[r2SCAN] LuHfTaO6 (Pca21): calculated least direct gap = 3.72 eV
[PBE] BaMnSiO₄ (P6₃): magnetic moment = 0.00 μB per atom
[r2SCAN+D4] tetraphosphorus octaoxide (C2/c): formation energy = -1.93 eV per atom
[HSE06] Ba3Cu2S2F4 (Fmmm): calculated least direct gap = 3.03 eV
[r2SCAN+D4] zirconium(I) chloride (R3̄m): density = 4.57 g/cm³, energy above competing phases = -60 meV/atom, states at Fermi level = 0.22 per eV per atom
[HSE06] A-type dipraseodymium trioxide (P3̄m1) (remark: 4f levels left out): calculated least direct gap = 5.53 eV
[HSE06] Ba₂NiTcO₆ (Fm3̄m): volume = 12.9 Å³ per atom
[PBE] Cs₂Ba₂Cr₃F₁₂ (C2/m): volume = 18.1 Å³ per atom
[r2SCAN] LuOsGe (P6̄2m): formation energy = -0.43 eV per atom
[r2SCAN] MgPdCuAu (P4/nmm): volume = 15.1 Å³ per atom
[r2SCAN+U] CrTi₂O₅ (Cc): volume = 10.5 Å³ per atom; vs experiment: CrTi2O5 (C2/c): volume = 10.37 Å³/atom (diffraction)
[r2SCAN+U] FeCr(BO3)2 (R-3): shear modulus = 114 GPa, Young's modulus = 288 GPa
[r2SCAN] Li4Ge (P213): density = 2.06 g/cm³, energy above competing phases = 3 meV/atom, cohesive energy = 2.37 eV/atom
[r2SCAN+U] lithium iron dioxide (Fd3̄m): density = 4.31 g/cm³; vs experiment: LiFeO2 (cubic, Fm-3m): density = 4.368 g/cm³ (single crystal)
[r2SCAN+U+rVV10] CsMoBr₃ (C2/c): magnetic moment = 0.00 μB per atom
[r2SCAN] CaMnSb₂ (Pnma): density = 5.36 g/cm³, energy above competing phases = -19 meV/atom, cohesive energy = 3.30 eV/atom, states at Fermi level = 0.02 per eV per atom; vs experiment: density = 5.43 g/cm³ (SrZnSb2 type, single crystal, X-ray density, X-ray diffraction)
[G₀W₀@r2SCAN (with r2SCAN's spin-orbit coupling added)] NaHfON (R3̄m): calculated least direct gap by G0W0 with spin-orbit coupling = 5.46 eV, calculated excess of the least direct gap over the band gap by G0W0 with spin-orbit coupling = 0.35 eV
[r2SCAN+U] Ni2MnTeO6 (R3): calculated least direct gap = 1.81 eV
[HSE06 with spin-orbit coupling] InAlP2 (Pna21): band gap with spin-orbit coupling in HSE06 = 2.50 eV, split-off energy of the valence edge in HSE06 = 0.087 eV, spin splitting at the valence edge in HSE06 = 0.000 meV, Rashba coefficient of the valence edge in HSE06 = 0.01 eV Å, spin splitting at the conduction edge in HSE06 = 4 meV, valley splitting of the valence edge in HSE06 = 0.000 meV; vs experiment: In0.5Al0.5P (zincblende random alloy, F-43m): smallest direct gap = 2.6 eV (film, low-temperature optical absorption)
[r2SCAN+rVV10] sodium hexachloroniobate(V) (P2₁): density = 2.70 g/cm³, energy above competing phases = -6 meV/atom, cohesive energy = 3.70 eV/atom
[r2SCAN] (H₃O)H₂SO₄(HSO₄)·H₂O (P1): formation energy = -1.16 eV per atom
[r2SCAN+U] PbVO₃ (Pnma): density = 8.59 g/cm³, energy above competing phases = 70 meV/atom
[r2SCAN] Mg2BN2H (Imm2): volume = 13.2 Å³ per atom
[HSE06] Ba3MoO6 (P21/c): calculated band gap = 3.52 eV
[r2SCAN+U] CoV₃O₆ (P1): formation energy = -2.25 eV per atom
[r2SCAN] Ti₅Ni₂Be₁₁ (R3̄m): magnetic moment = 0.26 μB per atom
[r2SCAN] Li₄NCl (R3̄m): volume = 12.5 Å³ per atom
[r2SCAN] Ni2In5Sn (Amm2): magnetic moment = 0.00 μB per atom
[r2SCAN+U] Cr₂ClF₅ (Pmn2₁): calculated band gap = 2.87 eV
[r2SCAN] Ga₆Te₇I₄ (Imm2): volume = 46.1 Å³ per atom
[r2SCAN+U] K₃Ni₂F₁₀ (Pmmm): density = 2.73 g/cm³, energy above competing phases = 107 meV/atom, states at Fermi level = 0.04 per eV per atom
[r2SCAN] Nb3Ni3Si2B (P-62m): magnetic moment = 0.00 μB per atom